First-principles data

monoclinic PdNiTe2Se2 in Pm | r2SCAN+rVV10 | volume 21.1 Å³ per atom
triclinic W3PoTe12O48 in P1 | r2SCANh | volume 11.7 Å³ per atom
triclinic Al15Ga16Si2As31 in P1 | r2SCAN | volume 22.8 Å³ per atom
monoclinic Zr5Pb6Se16 in C2/m | rev-vdW-DF2 | volume 27.3 Å³ per atom
orthorhombic HfTl2O3 in Cmcm | r2SCAN | volume 18.6 Å³ per atom
tetragonal VSrN2 in P4/nmm | r2SCAN+rVV10 | volume 13.7 Å³ per atom
orthorhombic Ga2MoWB2 in Pmmn | revTPSS | volume 11.5 Å³ per atom
KTlZrF8 in C2/c | HSE06 | volume 13.2 Å³ per atom
orthorhombic Zr5Ge3Te in Aea2 | r2SCAN | volume 20.5 Å³ per atom
Ta4TeS7 in P3m1 | r2SCAN+rVV10 | volume 20.7 Å³ per atom
NaMoSeS in P-1 | r2SCAN+rVV10 | volume 18.5 Å³ per atom
beta-diboron trioxide | HSEsol | volume 7.3 Å³ per atom; vs lab value: B2O3 (P3121): volume = 9.05 Å³/atom (diffraction)
PaSiSe in Pnma | r2SCAN | volume 22.4 Å³ per atom
CdIn2Se3S in R-3m | r2SCAN+rVV10 | volume 25.4 Å³ per atom
orthorhombic InY2N in Cmcm | r2SCAN | volume 20.5 Å³ per atom
monoclinic gadolinium orthoniobate | r2SCAN | volume 12.7 Å³ per atom
tetragonal Y2O7Se2 in I4/m | r2SCAN | volume 17.5 Å³ per atom
hexagonal Al2InSb3 in P6_3mc | r2SCAN+rVV10 | volume 30.9 Å³ per atom
orthorhombic Ti7S8 in Amm2 | PBEsol | volume 14.8 Å³ per atom
tetragonal Ta16Ca7TeO48 in I4/mmm | r2SCANh | volume 13.0 Å³ per atom
tetragonal Ni5SiTe2 in I4/mmm | r2SCAN | volume 16.2 Å³ per atom
triclinic WSn4Ti15O40 in P-1 | r2SCAN | volume 10.8 Å³ per atom
rhombohedral hafnium molybdate in R-3 | r2SCAN | volume 19.1 Å³ per atom
hexagonal PtMo2W6Ta8C8N7 in P-6m2 | r2SCAN | volume 10.9 Å³ per atom
orthorhombic Sr4Li4Sb3As in Pmn2_1 | r2SCAN+rVV10 | volume 26.1 Å³ per atom
tetragonal Ta4P in I422 | r2SCAN | volume 17.4 Å³ per atom
orthorhombic MgAgPS4 in Pna2_1 | r2SCAN+rVV10 | volume 21.4 Å³ per atom
trigonal CuPd3 in P-3m1 | r2SCAN | volume 14.2 Å³ per atom
BaNiSi in P213 | r2SCAN | volume 22.6 Å³ per atom
rhombohedral Hf8Pt2N7 in R3m | r2SCAN | volume 12.8 Å³ per atom
Hf3SnO7 in P21/c | r2SCAN | volume 12.7 Å³ per atom
PdSbS in Pca21 | r2SCAN+rVV10 | volume 20.1 Å³ per atom